| Crystal | Space group | System | Method | Volume [Å³ per atom] | observed |
|---|---|---|---|---|---|
| hexagonal lanthanum oxysulphide | - | +1.6% equibiaxial strain in (0001) | MACE-MPA-0 (machine-learned potential) | 20.3 | unstrained La2O2S (P-3m1): volume = 19.70 Å³/atom (diffraction) |
| BaPbSe2 | P4/mmm | - | PBEsol | 32.0 | - |
| zincblende cadmium(II) selenide | F-43m | at a pressure of 4.5 GPa | PBEsol | 26.3 | CdSe (P63mc) at ambient pressure: volume = 28.05 Å³/atom (diffraction) |
| antiperovskite Sr3NSb | Pm-3m | - | PET-OMat-S (machine-learned potential) | 28.4 | - |
| wurtzite zinc monoxide | - | at a pressure of 2 GPa | PBEsol | 11.7 | ZnO (P63mc) at ambient pressure: volume = 11.90 Å³/atom (293 K, diffraction) |
| YScInN3 | P3m1 | - | PET-MAD-S 1.6 (machine-learned potential) | 12.8 | - |
| Pt2Al3 | P-3m1 | [0001] axis strained uniaxially by +1% | r2SCAN | 16.0 | - |
| delafossite CuRhO2 | R-3m | +1.6% biaxial strain in the (0001) plane | optB88-vdW | 12.4 | unstrained CuRhO2 (R-3m): volume = 11.71 Å³/atom (diffraction) |
| AuSn2 | Fm-3m | - | PW91 | 26.2 | AuSn2 (Pbca): volume = 23.72 Å³/atom (diffraction) |
| InAl2P3 | P3m1 | - | PBEsol | 22.0 | - |
| RuOsAl2 | P4/mmm | - | PBEsol | 13.3 | - |
| D022 vanadium trialuminide | - | [110] axis strained uniaxially by +4.5% | LDA | 14.4 | - |
| TaMo | Pm-3m | - | PBE | 16.9 | - |
| TiWAl6 | P4/mmm | - | SevenNet-l3i5 (machine-learned potential) | 15.3 | - |
| TiSiN | I-4m2 | - | RPBE | 11.6 | - |
| Os | P63/mmc | - | r2SCAN | 14.0 | volume = 13.98 Å³/atom (diffraction) |